Calculated properties

Cd4Mg2S3Se3 (P-3m1, no. 164); DFT (PBE); lattice constant a: 3.905 Å; lattice constant c: 19.30 Å
GeSb2S2Te2 (R3m, no. 160), Mg_{Sb} (next to 3 S and 3 Te), 1 in 8; PET-OMat-S (machine-learned potential) (remark: doubtful: it includes the strain energy of another functional's geometry); substitution energy: -2.02 eV
WMoGeSi3 (Cm, no. 8); PET-MAD-S 1.6 (machine-learned potential); energy of formation: -0.27 eV/atom
BaSrTiSnO6 (Pmmm, no. 47); DFT (PBE); volume: 13.4 Å³/atom
HfNiGe (I-4m2, no. 119), V_{Hf}⁰, under +2% of biaxial strain in the (001) plane (on the ordered crystal's own axes), 24-atom cell; DFT (PBEsol); mean outward shift of the defect site's first shell of neighbours: -0.031 Å; largest shift of a host atom: 0.074 Å
Cs2HfCl6 (Fm-3m), Te substituting for Cl, 1 in 24; hybrid DFT (HSE06) (remark: doubtful: the cells may be in different spin or electronic states, so their differences needn't come from the stated change); calculated widest gap near the Fermi level: 2.144 eV; calculated gap between filled and empty levels: 1.201 eV; vs lab value: undoped Cs2HfCl6 (Fm-3m): optical gap 5.6 eV (powder, photoluminescence excitation maximum of the intrinsic 375 nm emission)
HfTiN2 (P4/mmm), neutral Ti vacancy, 32-atom cell; DFT (LDA); mean outward shift of the defect site's first shell of neighbours: 0.092 Å; largest shift of a host atom: 0.093 Å
BiSbSe3 (R3m, no. 160), atomically thin sheet, 3 layers; PBE+D3(BJ); cleavage energy: 0.42 J/m2
Zn3S2Se (R3), In substituting for Zn (site 2 of 4), 1 in 12; DFT (PBEsol) (remark: doubtful: the moment doesn't fit the electron count, so bands are partly filled on this k-mesh); net spin moment of the cell: 0.777 μB; largest spin moment on one atom: 0.210 μB
HfMoCN (P3m1, no. 156), (11-20) surface, 8.9 Å film; DFT (PBEsol); work function: 4.08 eV
low cristobalite (SiO2), Ga_{Si}, 1 in 8; WC (remark: doubtful: it includes the strain energy of another functional's geometry); substitution energy: 5.49 eV
Lu2TaNbO8 (I-4m2, no. 119); DFT (r2SCAN); density: 7.362 g/cm³; mean distance to the nearest neighbour: 1.909 Å; lattice constant a: 7.159 Å; lattice constant c: 6.617 Å; mean distance from Nb to its 4 nearest neighbours: 1.842 Å; mean distance from Ta to its 4 nearest neighbours: 1.849 Å
In (Fm-3m, no. 225), (111) surface, 10.7 Å film; DFT (LDA); surface energy: 0.44 J/m2; vs lab value: In (I4/mmm): mean surface energy 0.6 J/m²
RhNiAl2 (P4/mmm), (110) surface, 8.4 Å film; revPBE; work function: 4.53 eV
GaAlP2 (P-4m2, no. 115), V_{P}⁰, 32-atom cell, from the pure elements; PBEsol+D3(BJ) (remark: doubtful: it includes the strain energy of another functional's geometry); defect formation energy: 4.10 eV
orthorhombic LiInSe2, Li_{In}⁰, 32-atom cell, from the pure elements; PET-OMat-S+D3(BJ) (machine-learned potential); defect formation energy: 1.87 eV
zinc-blende InN, (110) surface, 5.3 Å film; PBE+D4 (remark: doubtful: it includes the strain energy of another functional's geometry); surface energy: 1.60 J/m2
WSeTe (P-6m2), neutral Se interstitial, 24-atom cell; rev-vdW-DF2 (remark: doubtful); net spin moment of the cell: 0.434 μB; largest spin moment on one atom: 0.118 μB
Ta2NbSi6, (001) slab, about 13 Å thick ({0001} on the underlying hexagonal axes), with W for the outermost Ta; DFT (PBE); work function: 4.52 eV
Co2B (I4/mcm, no. 140), (101) surface, 6.4 Å film; DFT (LDA); density of states within about 0.2 eV of the Fermi level: 1.306 states/eV per atom; spin polarisation near the Fermi level: -57.38 %; largest spin moment on one atom: 1.118 μB
LaLuO3, (11-20) slab, about 8 Å thick (on the ordered crystal's own axes), with Sc for the outermost La; DFT (PBE); ionization energy: 4.91 eV
CdHg5Se5S (Pm); Stillinger-Weber (force field); volume: 27.5 Å³/atom
L12 TiNi3 (Pm-3m), (111) surface, 6.2 Å film; DFT (r2SCAN) (remark: doubtful); density of states within about 0.2 eV of the Fermi level: 0.915 states/eV per atom
gamma-Si3N4, Fe_{Si} (6-fold site), 16.7% Fe; RPBE; net spin moment of the cell: 2 μB; largest spin moment on one atom: 1.787 μB
orthorhombic PtSi (Pnma, no. 62); DFT (LDA); density of states within about 0.4 eV of the Fermi level: 0.235 states/eV per atom
HfPdSi (Pnma, no. 62), (010) surface, 9.7 Å film; HSE03 (remark: doubtful: the step to a band edge, which was taken from another method's bands, may not hold here); calculated band gap: 0.00 eV
Bi2Sb2Se3Te3 (C2/m, no. 12), (010) surface, 6.3 Å film; DFT (LDA) (remark: doubtful: it includes the strain energy of another functional's geometry); surface energy: 0.69 J/m2
Hf5C2N3 (C2/m, no. 12), S_{N} (site 1 of 2), 1 in 9; DFT (r2SCAN) (remark: doubtful: it includes the strain energy of another functional's geometry); substitution energy: 2.60 eV
TaIrS4 (Pmn21), sheet, 1 layer; PBE+D3(BJ); mean distance to the nearest neighbour: 2.394 Å; height between the outermost atoms: 3.337 Å; lattice constant a: 3.460 Å; lattice constant b: 11.23 Å
NiAg2Cu2Al5 (Cm, no. 8); DFT (r2SCAN); density of states within about 0.2 eV of the Fermi level: 0.233 states/eV per atom
Mo2C (Pbcn), (001) surface, 10.4 Å film; DFT (PBEsol); density of states within about 0.2 eV of the Fermi level: 0.734 states/eV per atom
NaTlIn2C2 (P-6m2); DFT (PBEsol); lattice constant a: 3.715 Å; lattice constant c: 9.916 Å